formula & space group & system & functional & computed energy band gap [eV] & measured \\
\hline
intermetallic PdNi$_2$CuIn$_6$ & Pm & - & DFT-r2SCAN & 0.00 & - \\
CuFe2IO6 & R3 & on the lattice of CuNi2IO6 & DFT-HSE06 & 1.15 & - \\
intermetallic Cu$_6$Pb & R$\bar{3}$m & - & BEEF-vdW & 0.00 & - \\
Hg$_6$S$_3$Se$_2$Te & - & ultrathin sheet & HSE06@PBE & 0.94 & - \\
lanthanum oxide bromide & P4/nmm & - & DFT-r2SCAN & 4.64 & optical gap 5.35 eV (powder, diffuse reflectance edge) \\
intermetallic Ti$_8$Fe$_6$IrPt & I4/mmm & - & DFT-HSE06 & 0.00 & - \\
silver nickel oxide & C2/c & - & DFT-PBEsol & 0.00 & - \\
Cd5HgSe3Te3 & P3m1 & - & MN12-SX & 0.62 & - \\
carbon & C2/m & -0.5% axial strain in the [100] direction & DFT-PBEsol & 3.49 & unstrained C (diamond, Fd-3m): band gap 5.45 eV \\
Bi3SbSe3 & P21/m & - & ωB97X & 4.26 & - \\
intermetallic Fe$_3$Co$_3$PdNi$_5$ & Pmm2 & at p = 8 GPa & DFT-r2SCAN & 0.00 & - \\
intermetallic Ir$_2$Rh$_4$Al$_3$Cd$_3$ & Pmmm & - & DFT-HSE06 & 0.00 & - \\